First-principles data

[DFT (PBE)] orthorhombic BaTiO₃ (barium metatitanate) (Amm2), N_{O} defect (next to 2 Ti), 1 in 18: calculated largest gap near E_F = 0.877 eV, calculated energy gap between occupied and unoccupied states = 0.841 eV; vs experiment: undoped BaTiO3 (perovskite, P4mm): band gap = 3.3 eV (approximate)
[DFT (LDA)] monoclinic As₂Te₃ (diarsenic tritelluride) (C2/m), Pb_{As} defect (next to 6 Te), 1 in 12: calculated energy gap between occupied and unoccupied states = 0.000 eV
[DFT (PBE)] hexagonal close-packed lanthanum metal, (101̄0) slab, 9.5 Å film (remark: doubtful: it includes the strain energy of another functional's geometry): E_surf = 0.7 J m-2
[DFT (r2SCAN)] trigonal Ge (germanium) (P3̄m1), neutral Oᵢ defect, under +1.5% of biaxial strain in the (0001) plane, 36-atom cell, from the pure elements (remark: doubtful: it includes the strain energy of another functional's geometry): formation enthalpy = -1.5 eV
[r2SCAN+D3(BJ)] trigonal ordered GaTe₀.₅Se₀.₁₂₅S₀.₃₇₅ (P3m1) (remark: doubtful: it includes the strain energy of another functional's geometry): mixing energy relative to Ga₂TeSe and Ga₂TeS in the P6̄m2 structure = 1.326 meV per atom
[DFT (PBE)] Nb₂O₅ (diniobium pentoxide), neutral V_{O} defect (site 1 of 5) in a sheet, 28-atom cell: electron affinity χ = 6.2 eV
[PET-OMat-S (machine-learned potential)] ZrTi3Si4 (Pm), neutral Zr-on-Ti antisite (site 2 of 3), 32-atom cell, from the pure elements: formation enthalpy = -0.1 eV
[DFT (PBEsol)] monoclinic ordered HfSi₀.₅Ge₁.₅N₄ (Cm): average distance from Ge to its 3 nearest neighbors = 1.956 Å, average distance from Si to its 3 nearest neighbors = 1.894 Å
[MACE-MPA-0+D3(BJ) (machine-learned potential)] orthorhombic Ba₃Sc₂S₆ (Fmmm), Sr_{Ba} defect (13-fold site), 1 in 9: ΔE_sub = 0.3 eV
[DFT (r2SCAN)] ferroelectric sodium nitrite, (0 1 0) slab, 11.0 Å film (remark: doubtful: it includes the strain energy of another functional's geometry): E_surf = 0.4 J m-2
[DFT (LDA)] CdZnSb4 (F222), (110) surface, 9.2 Å film (remark: doubtful: it includes the strain energy of another functional's geometry): E_surf = 0.6 J m-2
[PET-OMAD-S (machine-learned potential)] monoclinic ordered Mg₀.₆Cd₀.₂Hg₀.₂S₀.₂Se₀.₈ (Pm): V/N = 26 A^3/atom
[DFT (PBE)] hexagonal ZrOsP (P6̄2m): electronic DOS in a window of about ±0.4 eV centered on the Fermi energy = 0.476 states/eV per atom
[MACE-MPA-0 (machine-learned potential)] rhombohedral ordered Hg₀.₅Zn₀.₅S₀.₅Te₀.₅ (R3m), In_{Hg} defect, 1 in 7: ΔE_sub = -0.6 eV
[SevenNet-l3i5 (machine-learned potential)] MgCuAs (P4/nmm), (001) surface, 6.3 Å film: E_surf = 0.5 J m-2
[DFT (PBEsol)] Pt3Al (P4/mbm): a-axis lattice constant = 5.452 Å, cell parameter along the c axis = 7.832 Å; vs experiment: a = 5.465, c = 7.804 Å (GaPt3 type, powder XRD with LaB6 standard)